Calculations on ZrTiGe in P4/nmm with PET-OMAD-S (machine-learned potential) yield a maximum zone-centre vibrational frequency of the computational cell of 302.4 cm-1.
With PBEsol, we obtain for tetragonal Cs3Ag2Br in P4/mmm a lowest zone-centre optic mode frequency (negative when imaginary) of 30.32 cm-1.
Calculations on NiAl in P213 with PBEsol yield an electronic density of states near the Fermi level (within about 0.2 eV) of 0.351 states/eV per atom.
With vdW-DF-C09, we obtain for TaSiTe in P4/nmm an electronic density of states near the Fermi level (within about 0.4 eV) of 0.435 states/eV per atom.
With PBEsol, we obtain for tetragonal Ca3W2N6 in I4/mmm ((001) biaxial strain, ε = -1.2%) a lowest zone-centre optic mode frequency (negative when imaginary) of 72.04 cm-1.
Experiment gives ZrTiO4 (Pbcn) a formation enthalpy of -2024.1 kJ/mol, or -3.4964 eV/atom (298 K). With MS-PBEl, we obtain for tetragonal zirconium titanate in I-4m2 a formation enthalpy of -3.22 eV per atom.
Calculations on orthorhombic As2OS2 in Cmc2_1 with DSH yield a calculated Eg of 1.89 eV.
Experiment gives BaAl2Ge2 (I4/mmm) a volume of 23.56 Å³/atom (diffraction). Calculations on BaAl2Ge2 in I4/mmm with BEEF-vdW (remark: doubtful: it relaxed to a cell whose proportions differ from the given one's by over 8%) yield a volume per atom of 24.1 Å3/atom.
With r2SCAN, we obtain for stannite Cu2HgSnSe4 (uniaxial strain ε = +1.5% along [110]) (remark: without LO-TO splitting) an ω_max(Γ) of 227 cm-1.
With vdW-DF-cx, we obtain for Ga5N2As3 in R3m (on the lattice of Ga5N2P3) an electronic density of states near the Fermi level (within about 0.2 eV) of 0.059 states/eV per atom.
With LDA, we obtain for cubic ScPtAgIn in F-43m a volume per atom of 17.2 Å3/atom.
Calculations on cubic HgInBr in F-43m with LDA yield a formation enthalpy of -0.42 eV per atom.
Calculations on rhombohedral CaSnS3 in R-3c with r2SCAN yield a lowest zone-centre optic mode frequency (negative when imaginary) of -134.4 cm-1.
Calculations on Zr2TiS2Se4 in C2/m with rVV10 (remark: doubtful: the gap is so narrow that the bands may be crossed or inverted) yield a calculated Eg of 0.07 eV.
Calculations on Al5P2AsSb2 in R3m with PET-OMat-S (machine-learned potential) yield an elastic tensor component C44 of 30.79 GPa, a ν (Hill average) of 0.264, an empirically predicted hardness HV of 5.204 GPa, a longitudinal sound velocity vl (polycrystalline) of 5.591 km s⁻¹, an isotropic aggregate VS of 3.166 km s⁻¹ and a Debye temperature derived from elastic moduli of 359.0 K.
Calculations on tetragonal MoRh3Zn2 in P4/mmm with OFR2 (remark: doubtful: it includes the strain energy of another functional's geometry) yield a formation enthalpy of -0.32 eV per atom.
In experiments on HfBr4 (Pa-3), the formation enthalpy is -1.591 eV/atom (298.15 K). Calculations on monoclinic hafnium tetrabromide in P2/c with rVV10 yield a formation enthalpy of -1.68 eV per atom.
With r2SCAN+SOC, we obtain for orthorhombic Mg2Ir3Zn3 in Amm2 (remark: doubtful: it includes the strain energy of another functional's geometry) a formation enthalpy of -0.29 eV per atom.
With HSE06, we obtain for tetragonal GeSiCSn in P-4m2 an electronic density of states near the Fermi level (within about 0.2 eV) of 0.105 states/eV per atom.
With PET-OMAD-S (machine-learned potential), we obtain for trigonal ZnHg5Se4Te2 in P3m1 a G_VRH of 13.21 GPa, a Young's modulus E in the Hill approximation of 36.21 GPa, an elastic tensor component C11 of 62.27 GPa, an elastic tensor component C12 of 40.72 GPa, an elastic tensor component C13 of 32.72 GPa and an elastic tensor component C33 of 85.38 GPa.
Calculations on tetragonal digallium pentatelluride in I4/m ((001) biaxial strain, ε = +2.4%) with PBEsol yield a lowest zone-centre optic mode frequency (negative when imaginary) of 60.12 cm-1, an average κL at room temperature of 2.232 W/(m K), a phonon thermal conductivity perpendicular to the c-axis at room temperature of 1.878 W/(m K), a lattice thermal conductivity κL along c at room temperature of 2.942 W/(m K) and an orientation-averaged phonon thermal conductivity at room temperature for isotopically pure material of 2.271 W/(m K).
With LDA, we obtain for monoclinic Pb2HgO2I2 in C2/m a volume per atom of 24.2 Å3/atom.
Calculations on LaTaSe4 in Cmc21 with HSE06 yield a calculated Eg of 0.58 eV.
Calculations on orthorhombic Nb6Cu3Ag in Amm2 with PET-OMat-S (machine-learned potential) yield a bulk modulus B0 of 155 GPa.